DFT results

Formula & Symmetry & System & Theory & Remark & Result & expt. \\
\hline
zinc-blende SiGe & F-43m & H substituting for Ge, 1 in 27 & r²SCAN & - & a 5.530 Å; average distance from the dopant site to its 4 nearest neighbors 2.445 Å; ΔV$_{atom}$/V$_{atom}$ -0.798 % & - \\
ScB4 & P4/mbm & Nb substituting for Sc, 1 in 8 & r²SCAN & - & a 6.915 Å; length of lattice vector c 3.901 Å; average distance from the dopant site to its 18 nearest neighbors 2.748 Å; ΔV$_{atom}$/V$_{atom}$ -0.612 % & - \\
mitrofanovite Pt$_3$Te$_4$ & - & - & r²SCAN & - & a 4.008 Å; length of lattice vector c 36.92 Å; density ρ 10.63 g cm⁻³; average nearest-neighbour interatomic distance 2.648 Å; shortest nearest-neighbor distance 2.613 Å & a = 3.988, c = 35.39 Å (diffraction) \\
IrPd & Fddd & - & r²SCAN & - & a 5.469 Å; b-axis lattice constant 5.472 Å; length of lattice vector c 7.703 Å; density ρ 17.21 g cm⁻³; average nearest-neighbour interatomic distance 2.729 Å; mean bond length at the Pd site for 12-fold coordination 2.731 Å & - \\
Fr$_3$K$_2$AgSb$_2$ & R$\bar{3}$m & - & r²SCAN & - & a 6.350 Å; length of lattice vector c 29.78 Å; density ρ 5.262 g cm⁻³; average nearest-neighbour interatomic distance 3.374 Å; nearest-neighbor distance averaged over Sb atoms 2.708 Å & - \\
Hf$_4$AlC$_3$ & P6$_3$/mmc & - & r²SCAN & - & a 3.287 Å; length of lattice vector c 24.92 Å & - \\
CdZn3O4 & Pm & - & r²SCAN & - & a 5.756 Å; b-axis lattice constant 3.307 Å; length of lattice vector c 10.76 Å & - \\
NbVAl$_2$ & P4/mmm & chromium substituting for vanadium, Cr doping level: 12.5% & r²SCAN & - & a 3.886 Å; length of lattice vector c 4.116 Å; average distance from the dopant site to its 12 nearest neighbors 2.810 Å; ΔV$_{atom}$/V$_{atom}$ 0.897 % & - \\
HfTaSnS6 & P3m1 & Se substituting for S (site 3 of 6), 1 in 24 & r²SCAN+D3(BJ) & - & a 3.559 Å; length of lattice vector c 17.78 Å; average distance from the dopant site to its 3 nearest neighbors 2.645 Å; ΔV$_{atom}$/V$_{atom}$ 0.710 % & - \\
SrScAu$_2$Zn$_2$ & C2/m & - & GGA-PBEsol & - & a 7.767 Å; b-axis lattice constant 4.462 Å; length of lattice vector c 7.249 Å; density ρ 8.689 g cm⁻³; average nearest-neighbour interatomic distance 2.776 Å; mean bond length at the Sc site for 12-fold coordination 2.943 Å & - \\
Sn$_2$S$_3$Te & P3m1 & aluminum substituting for tin (next to 3 S and 3 Te), 1 of 8 replaced & r²SCAN+D3(BJ) & - & a 3.702 Å; length of lattice vector c 12.51 Å; average distance from the dopant site to its 6 nearest neighbors 2.623 Å; ΔV$_{atom}$/V$_{atom}$ -1.764 % & - \\
pyrochlore Ca$_2$Ru$_2$O$_7$ & - & lithium substituting for calcium, 1 of 8 replaced & r²SCAN & - & a 10.12 Å; average distance from the dopant site to its 2 nearest neighbors 1.963 Å; ΔV$_{atom}$/V$_{atom}$ -1.121 % & - \\
LaCuPdSb$_2$ & Cmme & indium substituting for antimony (4-fold site), 1 of 12 replaced & r²SCAN & - & a 6.543 Å; b-axis lattice constant 6.550 Å; length of lattice vector c 10.41 Å; average distance from the dopant site to its 4 nearest neighbors 2.668 Å; ΔV$_{atom}$/V$_{atom}$ -0.420 % & - \\
Sn$_8$Si$_7$C & P1 & gallium substituting for silicon (site 7 of 7), 1 of 14 replaced & r²SCAN & - & a 4.085 Å; b-axis lattice constant 9.416 Å; length of lattice vector c 11.07 Å; average distance from the dopant site to its 4 nearest neighbors 2.556 Å; ΔV$_{atom}$/V$_{atom}$ 0.159 % & - \\
Rb2YScSe4 & P2/m & - & r²SCAN & - & a 7.146 Å; b-axis lattice constant 4.125 Å; length of lattice vector c 8.269 Å & - \\
Y$_2$PtNiC & P4/mmm & manganese substituting for nickel, 1 of 6 replaced & GGA-PBEsol & - & a 4.900 Å; length of lattice vector c 3.591 Å; average distance from the dopant site to its 2 nearest neighbors 1.799 Å; ΔV$_{atom}$/V$_{atom}$ 0.138 % & - \\
RhPt$_2$ZnO$_6$ & Cmmm & - & r²SCAN & - & a 7.096 Å; b-axis lattice constant 10.02 Å; length of lattice vector c 3.125 Å & - \\
Sc$_2$FeAg & P4/mmm & - & r²SCAN & - & a 3.143 Å; length of lattice vector c 7.046 Å & - \\
YZn$_6$Ga$_2$ & P4/mmm & lanthanum substituting for yttrium, 1 of 4 replaced & r²SCAN & - & a 4.082 Å; length of lattice vector c 8.904 Å; average distance from the dopant site to its 16 nearest neighbors 3.286 Å; ΔV$_{atom}$/V$_{atom}$ 1.295 % & - \\
Sr$_2$MgRhO$_6$ & R$\bar{3}$ & sulfur substituting for oxygen, 1 of 18 replaced & r²SCAN & not the ground state & a 5.619 Å; length of lattice vector c 13.89 Å; average distance from the dopant site to its 2 nearest neighbors 2.370 Å; ΔV$_{atom}$/V$_{atom}$ 4.169 % & - \\
Co$_6$AgCu$_7$ & Amm2 & platinum substituting for cobalt (site 3 of 6), Pt doping level: 8.33% & GGA-PBEsol & - & a 4.110 Å; b-axis lattice constant 2.527 Å; length of lattice vector c 31.17 Å; average distance from the dopant site to its 12 nearest neighbors 2.578 Å; ΔV$_{atom}$/V$_{atom}$ 1.850 % & - \\
Hf$_5$Co$_2$Sb & Fmmm & scandium substituting for hafnium (3-fold site), 1 of 20 replaced & r²SCAN & - & a 9.883 Å; b-axis lattice constant 9.855 Å; length of lattice vector c 12.72 Å; average distance from the dopant site to its 3 nearest neighbors 2.713 Å; ΔV$_{atom}$/V$_{atom}$ -0.141 % & - \\
YNiAu & P21/c & - & r²SCAN & - & a 6.095 Å; b-axis lattice constant 5.313 Å; length of lattice vector c 7.432 Å & - \\
Zr$_2$TiC$_2$ & C2/m & - & r²SCAN & - & a 10.41 Å; b-axis lattice constant 4.702 Å; length of lattice vector c 6.445 Å; density ρ 5.804 g cm⁻³; average nearest-neighbour interatomic distance 2.169 Å; conventional-cell β 112.7 degrees & - \\